{"formula": "Li2GeSe2S", "sg": "Cc", "xc": "PBE", "density [g/cm³]": 3.324, "mean distance to the nearest neighbour [Å]": 2.395, "lattice constant a [Å]": 6.834, "lattice constant b [Å]": 12.60, "lattice constant c [Å]": 6.600, "β of the conventional cell [°]": 103.6}
{"formula": "rock-salt SnSe(110) surface", "case": "4.2 Å thin film", "xc": "PET-OMAD-S (machine-learned potential)", "surface energy [J/m²]": 0.23}
{"formula": "wurtzite InN", "sg": "P63mc", "case": "(11-20) surface, 8.8 Å film", "xc": "PBE", "ionization potential [eV]": 5.42}
{"formula": "Ta₂W", "sg": "P4/mmm", "case": "Hf_Ta (next to 8 Ta), 1-in-16 replacement", "xc": "PBE", "substitution energy [eV]": 0.40}
{"formula": "Mg₃Au", "case": "(0001) slab, ~8 Å thick, outermost Mg replaced by Al", "xc": "LDA", "density of states within about 0.2 eV of the Fermi level [states/eV per atom]": 0.306}
{"formula": "BaLa₂HfO₆", "case": "(001) slab, thickness: approx. 9 Å, indexing: ordered cell, substitution: Bi for outermost La", "xc": "PBEsol", "electron affinity [eV]": 2.46}
{"formula": "Ta3Nb5N8", "sg": "Pm", "case": "V substituting for Nb (site 1 of 5), 1 in 10", "xc": "PBEsol", "lattice constant a [Å]": 5.096, "lattice constant b [Å]": 5.503, "lattice constant c [Å]": 5.889, "mean distance from the doped site to its 6 nearest neighbours [Å]": 2.148, "change in volume per atom [%]": -1.120}
{"formula": "GeSi₂O₆", "sg": "C2", "case": "N_O (site 2 of 3), N doping level: 4.17%", "xc": "PBEsol", "net spin moment of the cell [μB]": 1}
{"formula": "HfVB₄", "sg": "Immm", "xc": "PBE", "volume [Å³ per atom]": 9.0}
{"formula": "Mg₃ZnO₄", "sg": "R3̄m", "case": "V_Zn[0], 32-atom supercell", "xc": "HSE06+D3(BJ)", "calculated widest gap near the Fermi level [eV]": 4.546, "calculated gap between filled and empty levels [eV]": 0.000, "net spin moment of the cell [μB]": 2, "largest spin moment on one atom [μB]": 0.253}
{"formula": "W₄Ag", "sg": "Fmmm", "xc": "EAM (force field)", "bulk modulus [GPa]": 239}
{"formula": "rutile GeO2", "sg": "P42/mnm", "case": "(100) surface, 6.6 Å film", "xc": "LDA", "ionization potential [eV]": 8.78}
{"formula": "paraguanajuatite (Bi₂Se₃)", "case": "nanosheet, 3-layer slab", "expt.": "Bi2Se3 (tetradymite-type layered, R-3m): optical gap = 0.63 eV (few layers, film, 3 layers, optical absorption)", "xc": "r2SCAN+rVV10", "calculated band gap [eV]": 0.59}
{"formula": "Al₆P₅As", "sg": "P3m1", "case": "V_Al[0] (site 1 of 6), 48-atom supercell", "xc": "LDA", "remark": "doubtful: the moment doesn't fit the electron count, so bands are partly filled on this k-mesh", "net spin moment of the cell [μB]": 1.172, "largest spin moment on one atom [μB]": 0.180}
{"formula": "GaBNSb", "sg": "P3m1", "xc": "PET-MAD-S 1.6 (machine-learned potential)", "remark": "without LO-TO splitting", "highest zone-center phonon frequency [cm⁻¹]": 841}
{"formula": "HfPtSSe3", "sg": "Pm", "case": "sheet, 2 layers", "xc": "r2SCAN+rVV10", "remark": "doubtful", "electron affinity [eV]": 4.87}
{"formula": "TaNbMo₂P₄", "sg": "Amm2", "case": "Hf_Mo (site 1 of 2), 1-in-6 replacement", "xc": "vdW-DF-cx", "remark": "doubtful: it includes the strain energy of another functional's geometry", "substitution energy [eV]": -1.26}
{"formula": "Cd6SSe4Te", "sg": "P3m1", "case": "neutral Cd vacancy (site 3 of 6), 36-atom cell", "xc": "PBE", "calculated widest gap near the Fermi level [eV]": 0.384, "calculated gap between filled and empty levels [eV]": 0.000}
{"formula": "rhombohedral GaF₃", "case": "Cuᵢ[0], 32-atom simulation cell, F-rich chemical potentials", "xc": "PBE", "formation energy [eV]": 3.10}
{"formula": "Nb2C", "sg": "P-3m1", "xc": "PBEsol", "density of states within about 0.2 eV of the Fermi level [states/eV per atom]": 0.483}
{"formula": "NaLi₃Ga₄S₈", "sg": "P4̄", "xc": "PET-MAD-S 1.6 (machine-learned potential)", "elastic Debye temperature [K]": 312.1}
{"formula": "TaNb₅C₂N₄", "sg": "Cm", "xc": "PET-OMat-S (machine-learned potential)", "shear modulus (Hill average) [GPa]": 153.3, "Young's modulus (Hill average) [GPa]": 388.6, "highest zone-centre vibration of the computed cell [cm⁻¹]": 710.4, "energy of mixing from Ta3CN2 and Nb3CN2 in the Amm2 structure [meV/atom]": -5.102, "Poisson's ratio (Hill average)": 0.268, "longitudinal speed of sound in a polycrystal [km/s]": 7.567}
{"formula": "Janus PtSSe", "case": "nanosheet, 1-layer-thick film", "xc": "PET-OMAD-S (machine-learned potential)", "remark": "doubtful: it includes the strain energy of another functional's geometry", "formation energy [eV per atom]": -0.38}
{"formula": "alpha-ZnCl₂", "expt.": "ZnCl2 (P21/c): volume = 25.10 Å³/atom (diffraction)", "xc": "SevenNet-l3i5 (machine-learned potential)", "remark": "doubtful: it relaxed to a cell whose proportions differ from the given one's by over 8%", "volume [Å³ per atom]": 30.2}
{"formula": "B2 CsBr", "case": "Se_Br, 1-in-16 replacement", "xc": "PBE+D3(BJ)", "remark": "doubtful: it includes the strain energy of another functional's geometry", "substitution energy [eV]": 3.25}
{"formula": "TaWMoS₆", "case": "nanosheet", "xc": "r²SCAN", "work function [eV]": 5.89}
{"formula": "Ti₂CoNiSi₂", "sg": "P2₁/m", "xc": "PBEsol", "calculated band gap [eV]": 0.00}
{"formula": "GeS", "case": "nanosheet", "xc": "HSE06@PBE", "electron affinity [eV]": 3.04}
{"formula": "anatase IrO2", "sg": "I41/amd", "case": "(110) surface, 4.1 Å film", "xc": "SevenNet-l3i5 (machine-learned potential)", "surface energy [J/m²]": 1.16}
{"formula": "hcp Al", "sg": "P6₃/mmc", "xc": "PBE", "density of states within about 0.2 eV of the Fermi level [states/eV per atom]": 0.430}
{"formula": "CdZn₂O₃", "sg": "Imm2", "xc": "PBE", "calculated gap between filled and empty levels [eV]": 0.174}
{"formula": "Cs₃AlF₆", "sg": "Fm3̄m", "xc": "PBE0@PBE", "calculated widest gap near the Fermi level [eV]": 9.168, "calculated gap between filled and empty levels [eV]": 9.168}